{"formula": "tetragonal Mg3Y4Ga intermetallic", "sg": "P4/mmm", "xc": "r²SCAN", "reflectance at 589 nm [%]": 52.11, "refractive index at 589 nm": 2.676, "extinction coefficient at 589 nm": 2.973, "refractive index at 193 nm": 1.056, "extinction coefficient at 193 nm": 2.054}
{"formula": "rhombohedral bismuth tin antimonide (Bi2Sn3Sb6)", "sg": "R3m", "case": "at 0.5 GPa", "xc": "r²SCAN", "density of states within about 0.4 eV of the Fermi level [states/eV per atom]": 0.364}
{"formula": "tetragonal MnCuCo4Sn2 intermetallic", "sg": "P4/mmm", "case": "-0.75% biaxial strain in the (001) plane", "xc": "r²SCAN", "remark": "doubtful: it relaxed to a cell whose proportions differ from the given one's by over 8%", "density of states within about 0.4 eV of the Fermi level [states/eV per atom]": 0.633, "spin polarisation near the Fermi level [%]": -31.64, "largest spin moment on one atom [μB]": 3.512, "energy relative to the unstrained cell [meV/atom]": 0.733, "mean in-plane stress, positive in tension [GPa]": -1.129}
{"formula": "TiIn2AlO6", "sg": "R3", "case": "+2% biaxial strain in the (0001) plane, other dimensions held", "xc": "r2SCAN-L", "magnetic moment [μB/atom]": 0.09}
{"formula": "β′-MoO3", "sg": "P21/c", "case": "at 4.5 GPa", "xc": "r²SCAN", "lattice constant a [Å]": 7.216, "lattice constant b [Å]": 7.235, "lattice constant c [Å]": 10.12, "density [g/cm³]": 4.928, "mean distance to the nearest neighbour [Å]": 1.756, "shortest distance from Mo to its first shell of neighbours [Å]": 1.736, "experiment": "MoO3 (P21/c): a = 7.425 Å (neutron powder diffraction, on the paper's own axes); MoO3 (Pnma) at ambient pressure: density = 4.7 g/cm³ (298 K)"}
{"formula": "trigonal ordered MnSe0.5Te0.5", "sg": "P3m1", "xc": "LDA", "remark": "not the ground state", "longitudinal speed of sound in a polycrystal [km/s]": 3.586, "transverse speed of sound in a polycrystal [km/s]": 1.572, "elastic Debye temperature [K]": 176.7}
{"formula": "orthorhombic Co2AuAl4 intermetallic", "sg": "Imm2", "xc": "PBEsol", "volume [Å³/atom]": 13.5}
{"formula": "monoclinic Ni3Au2CuSn2 intermetallic", "sg": "Pm", "case": "+2.4% uniaxial strain along [100]", "xc": "HSE06", "computed band gap [eV]": 0.00}
{"formula": "monoclinic lead copper oxide (PbCu3O4)", "sg": "Pc", "xc": "optPBE-vdW", "magnetic moment [μB/atom]": 0.14}
{"formula": "tetragonal TiCaO3", "case": "-2.25% uniaxial strain along [001], other dimensions held", "xc": "PET-OMat-S (machine-learned potential)", "energy relative to the unstrained cell [meV/atom]": 7.050, "uniaxial stress, positive in tension [GPa]": -9.016}
{"formula": "Na2Zn7Al", "sg": "P-4m2", "xc": "SevenNet-0 (machine-learned potential)", "volume [Å³/atom]": 19.1}
{"formula": "tetragonal MoAg7 intermetallic", "sg": "I4/mmm", "xc": "vdW-DF2", "remark": "not the ground state; doubtful: it includes the strain energy of another functional's geometry", "formation energy [eV/atom]": 0.53}
{"formula": "BaAl2SnO6", "sg": "P4/mmm", "xc": "revTPSS", "computed band gap [eV]": 0.00}
{"formula": "triclinic C4H5BrClN3", "sg": "P-1", "case": "at 1.5 GPa", "xc": "HLE17", "remark": "doubtful", "electron effective mass [m_e]": 5.95}
{"formula": "trigonal ordered In2.5Al0.5N2As", "sg": "P3m1", "xc": "HSE06", "computed band gap [eV]": 0.00}
{"formula": "tetragonal RuPtAl2 intermetallic", "sg": "P4/mmm", "xc": "RPA@r2SCAN", "formation energy [eV/atom]": -0.96}
{"formula": "YCoIn5", "sg": "P4/mmm", "case": "+2.4% uniaxial strain along [001]", "xc": "WC", "density of states within about 0.2 eV of the Fermi level [states/eV per atom]": 0.393}
{"formula": "trigonal titanium tantalum chromium carbide (Ti4TaCrC4)", "sg": "P3m1", "xc": "PET-OMat-S (machine-learned potential)", "volume [Å³/atom]": 12.1}
{"formula": "monoclinic Fe2Pd2Ni3 intermetallic", "sg": "C2/m", "xc": "PET-OMat-S (machine-learned potential)", "lowest optical phonon at the zone centre (negative if imaginary) [cm⁻¹]": 122.1}
{"formula": "Cu4Co8Sn3Si", "sg": "R-3m", "xc": "PBEsol", "spin polarisation near the Fermi level [%]": -3.61, "largest spin moment on one atom [μB]": 0.220}
{"formula": "monoclinic CrMoIr2 intermetallic", "sg": "P2/m", "xc": "LDA (VWN)", "density of states within about 0.2 eV of the Fermi level [states/eV per atom]": 0.797}
{"formula": "BiOI", "case": "isolated sheet", "xc": "rSCAN", "electron affinity [eV]": 4.77}
{"formula": "tetragonal Nb2FeZn intermetallic", "sg": "P4/mmm", "xc": "PBEsol", "elastic constant C13 [GPa]": 149.0, "elastic constant C33 [GPa]": 240.3, "elastic constant C44 [GPa]": 98.66, "Poisson's ratio (Hill average)": 0.334, "longitudinal speed of sound in a polycrystal [km/s]": 5.649, "transverse speed of sound in a polycrystal [km/s]": 2.823}
{"formula": "MgCd3S2Se2", "sg": "R3m", "xc": "PET-OMat-S (machine-learned potential)", "bulk modulus [GPa]": 49}